Computed values

MACE-MPA-0 (machine-learned potential) run on HfSi2 [P6/mmm] finished: volume = 16.9 Å³ per atom; vs experimental value: HfSi2 (Cmcm): volume = 16.23 Å³/atom (diffraction)
GFN1-xTB (tight binding) run on ordered W0.25Mo0.75S2 [Imm2], -1.5% isotropic strain within the (010) plane (remark: doubtful: it relaxed to a cell whose proportions differ from the given one's by over 8%) finished: volume = 17.1 Å³ per atom
GW (G0W0 from PBE) run on CrSi2 [P6422], ε = +2.4% along [0001], all other strain components zero finished: calculated smallest direct gap = 0.740 eV; vs experimental value: unstrained CrSi2 (P6222): smallest direct gap = 0.67 eV (optical absorption)
r2SCAN+rVV10 run on wurtzite ZnSe (remark: doubtful: it includes the strain energy of another functional's geometry) finished: energy relative to the zinc blende structure = 4.72 meV/atom
rev-vdW-DF2 run on Co2AuIn2 [P3m1] finished: density of states within about 0.2 eV of the Fermi level = 1.214 states/eV per atom, spin polarisation near the Fermi level = -49.07 %, largest spin moment on one atom = 0.688 μB
DFT-r2SCAN run on WMoGeSi3 [Cm] finished: density of states within about 0.2 eV of the Fermi level = 0.076 states/eV per atom
optB88-vdW run on anti-NiAs-type NbN, +1% uniaxial strain parallel to [0001] finished: volume = 10.8 Å³ per atom; vs experimental value: unstrained NbN (P63/mmc): volume = 10.55 Å³/atom (diffraction)
DFT-PBEsol run on DyCeFe2Si2 [P4mm], -1% isotropic strain within the (001) plane finished: density of states within about 0.2 eV of the Fermi level = 1.770 states/eV per atom, spin polarisation near the Fermi level = -58.62 %, largest spin moment on one atom = 4.703 μB, energy relative to the unstrained cell = 2.870 meV/atom, mean in-plane stress, positive in tension = -2.475 GPa
DFT (LDA) run on SiC7 [P-43m] finished: bulk modulus = 362 GPa
DFT (LDA) run on Ag2In2GeS6 [Cc] finished: electron effective mass = 0.16 electron masses
GLLB-SC run on ordered Mg0.5Cd0.5Te [R3m], -3% biaxial strain in (0001), no Poisson relaxation finished: hole mass (harmonic mean over directions) = 0.316 m_e
MACE-MPA-0 (machine-learned potential) run on SrCaTi2O6 [Cmcm] finished: formation energy = -3.28 eV per atom
DFT-PBE run on MnFe [P4/mmm], keeping the MnGa lattice finished: mean distance to the nearest neighbour = 2.650 Å, mean distance from the Fe site to its 12 nearest neighbours = 2.669 Å
PET-OMAD-S (machine-learned potential) run on SbNbSe4 [Cmmm] finished: volume = 26.2 Å³ per atom
DFT-PBE run on AlB2-type YB2 finished: density of states within about 0.2 eV of the Fermi level = 0.316 states/eV per atom, mean Fermi velocity = 6.142 10⁵ m/s
PW91 run on wurtzite InAs [P63mc] finished: lowest optical phonon at the zone centre (negative if imaginary) = 38.09 cm⁻¹